Calculated properties

r2SCAN meta-GGA gives BaSnS2 in P21/c a formation energy of -1.46 eV atom⁻¹. r2SCAN meta-GGA gives MgAuGa in P4/nmm a magnetic moment per atom of 0.00 Bohr magnetons per atom. r2SCAN meta-GGA predicts that Y2FeAl3 in R-3m has a maximum local moment m_max of 2.86 μ_B, a magnetisation μ_0M of 0.27 T, an absolute DOS spin polarization at E_F of 19 % and an E(lowest non-FM order) − E(FM) of 15 meV per magnetic atom. r2SCAN meta-GGA predicts that GdAu2 in I4/mmm has a shear modulus μ of 33 GPa and an elastic modulus of 90 GPa. r2SCAN meta-GGA predicts that Fe2Co2Si in R-3m has a magnetic moment per atom of 1.66 Bohr magnetons per atom. r2SCANh gives LiGaO2 in I-42d a formation energy of -2.22 eV atom⁻¹. r2SCAN meta-GGA predicts that Cu2MgSnS4 in Pm has a magnetic moment per atom of 0.00 Bohr magnetons per atom. r2SCAN+U predicts that RbCoF3 in Pm-3m has a formation energy of -2.68 eV atom⁻¹. r2SCAN+U predicts that Li2FeO3 in C2 has a density of 3.81 g/cm3 and an energy above the convex hull of competing phases of 0 meV atom⁻¹. r2SCAN meta-GGA gives CsCl-type RhZn a density of 10.50 g/cm3, an E_coh per atom of 3.89 eV atom⁻¹ and a total DOS at the Fermi energy of 0.47 per eV per atom. r2SCAN+rVV10 predicts that MgZrNiZn in F-43m has a density of 6.26 g/cm3, an E_coh per atom of 3.88 eV atom⁻¹ and a total DOS at the Fermi energy of 0.478 per eV per atom. r2SCAN meta-GGA predicts that V2Be3B in P63/mmc has a ħω_p (minimum over directions) of 2.55 eV, a ħω_p (largest principal component) of 4.95 eV, a square root of the Fermi-surface average of v_F² of 3.04 10⁵ m/s, a ρ × λ of 12.7 10⁻¹⁶ Ω m², a best-axis resistivity scaling figure of merit ρ_0 × λ of 6.9 10⁻¹⁶ Ω m² and a ρ × λ (worst-case axis) of 21.9 10⁻¹⁶ Ω m². r2SCAN meta-GGA gives Ti4RuSi3 in I4/mcm a bulk modulus of 177 GPa. DFT (PBE) gives CsSb2F7 in C2/c a calculated smallest valence-to-conduction band separation at the same k-point of 4.30 eV. HSEsol predicts that K2Se3 in Cmc21 has a magnetic moment per atom of 0.00 Bohr magnetons per atom. r2SCAN meta-GGA predicts that Sc2AlB2 in Cmmm has a density of 3.41 g/cm3, an E_coh per atom of 5.50 eV atom⁻¹ and a total DOS at the Fermi energy of 0.26 per eV per atom. HSE06 hybrid DFT predicts that Sr4GeSb4 in P-43n has a calculated VBM–CBM gap of 0.74 eV. r2SCAN+rVV10 gives AgP2 in P21/c a volume of 18.6 Å³ per atom. Experiment gives AgP2 (P21/c) a volume of 18.76 Å³/atom (diffraction). r2SCAN+U gives CaFeF6 in P21 a formation energy of -2.90 eV atom⁻¹. r2SCAN meta-GGA predicts that Ta2ReN2 in I4/mmm has a formation energy of -1.00 eV atom⁻¹. r2SCAN meta-GGA gives CoCdH3 in Pm-3m a calculated smallest valence-to-conduction band separation at the same k-point of 1.50 eV. r2SCAN meta-GGA predicts that HgTcF6 in P4/m has a volume of 17.9 Å³ per atom. HSE06 hybrid DFT gives PbBeF4 in P21/m a calculated smallest valence-to-conduction band separation at the same k-point of 6.78 eV. r2SCAN+rVV10 gives V2Be2CN2 in P-3m1 a density of 4.89 g/cm3, an energy above the convex hull of competing phases of 158 meV atom⁻¹, an E_coh per atom of 5.93 eV atom⁻¹ and a total DOS at the Fermi energy of 0.21 per eV per atom. HSE06 hybrid DFT predicts that CaLa2ZrO6 in R3 has a calculated smallest valence-to-conduction band separation at the same k-point of 6.13 eV. r2SCAN meta-GGA gives Cs2SiN2 in Ibam a formation energy of -0.62 eV atom⁻¹. r2SCAN+U gives NiRhF8 in P-1 a magnetic moment per atom of 0.10 Bohr magnetons per atom. r2SCAN meta-GGA predicts that YHfN2F in Pna21 has a magnetic moment per atom of 0.00 Bohr magnetons per atom. r2SCAN+rVV10 gives La2TeI2 in R-3m a shear modulus μ of 9 GPa and an elastic modulus of 23 GPa. r2SCAN meta-GGA predicts that Li2CrH4 in I4/mmm has a magnetic moment per atom of 0.57 Bohr magnetons per atom. r2SCAN+U gives zircon-type SmCrO4 (remark: 4f levels left out) a calculated E_g (Li-filled) of 1.82 eV. HSE06 hybrid DFT gives TlY2Cl7 in R-3 a magnetic moment per atom of 0.00 Bohr magnetons per atom.